Computed values

MgZnO2 [P3m1], -0.75% uniaxial strain along [0001] / PBEsol / calculated smallest direct gap 1.514 eV; vs observed: MgZnO2 (alloy, P63mc): band gap = 4.5 eV (film)
ordered InP0.75As0.25 [R3m, #160], +1% biaxial strain parallel to (0001) / PBE+D3(BJ) / energy relative to the unstrained cell 2.099 meV/atom / mean in-plane stress, positive in tension 1.246 GPa
Hf3Ti3AuAl2 [Amm2, #38] / PBEsol / density 9.307 g/cm³ / mean distance to the nearest neighbour 2.753 Å / lattice constant a 3.214 Å / lattice constant b 13.35 Å / lattice constant c 7.732 Å / mean distance from the Au site to its 11 nearest neighbours 2.889 Å
MgSn3Zn2O6 [P3m1, #156] / r2SCAN / volume 16 Å³ per atom
B1 NaBr, +1.5% biaxial strain parallel to (111) / PBE / lowest optical phonon at the zone centre (negative if imaginary) 117.6 cm⁻¹ / mean electronic relative permittivity 2.817 / long-wavelength refractive index (mean over directions) 1.678 / birefringence (extraordinary less ordinary index) 0.000; vs observed: unstrained NaBr (B1, Fm-3m): refractive index = 1.6412 (at 589 nm); unstrained NaBr (Fm-3m): electronic permittivity = 2.62 (square of refractive index, labelled sodium D line)
C54-TiSi2, P = 12 GPa / SevenNet-l3i5 (machine-learned potential) / volume 13 Å³ per atom; vs observed: TiSi2 (Fddd) at ambient pressure: volume = 14.14 Å³/atom (diffraction)
BiNiO3 [P-1] / PBE+U / magnetic moment 0.0 μB per atom
MgCuAl4O8 [F-43m, #216], +1% [001] uniaxial strain / MACE-MPA-0 (machine-learned potential) / volume 10 Å³ per atom
t-Te / PBE+D3(BJ) / lowest optical phonon at the zone centre (negative if imaginary) 82.26 cm⁻¹
PbSnBr4 [R-3m] / LDA / formation energy -1.2 eV per atom
YSc2GaN4 [C2/m, #12], in the YSc2InN4 lattice / PBEsol / mean distance to the nearest neighbour 2.246 Å / mean distance from the Ga site to its 6 nearest neighbours 2.297 Å
Sn2Ge2SeTe3, sheet, +0.8% biaxial strain in its plane / HSE03 / calculated smallest direct gap 0.549 eV
Ga2PSb [P3m1], -1% biaxial strain in the (0001) plane / PBE+D3 / calculated band gap 0.0 eV
ZrTaSiSn [Pmmm], at 12 GPa / PET-OMAD-S (machine-learned potential) / volume 17 Å³ per atom
TaNbO5 [Pm, #6], (010)-plane biaxial strain: +2%, cell clamped out of plane / PBE / energy relative to the unstrained cell 15.51 meV/atom / mean in-plane stress, positive in tension 8.348 GPa
hexagonal FeTe [P63/mmc, #194] / PBE / density 8.148 g/cm³ / mean distance to the nearest neighbour 2.617 Å / lattice constant a 4.126 Å / lattice constant c 5.071 Å / mean distance from the Fe site to its 8 nearest neighbours 2.658 Å; vs observed: a = 3.808, c = 5.662 Å (NiAs type); FeTe (tetragonal, P4/nmm): density = 6.8 g/cm³ (298 K)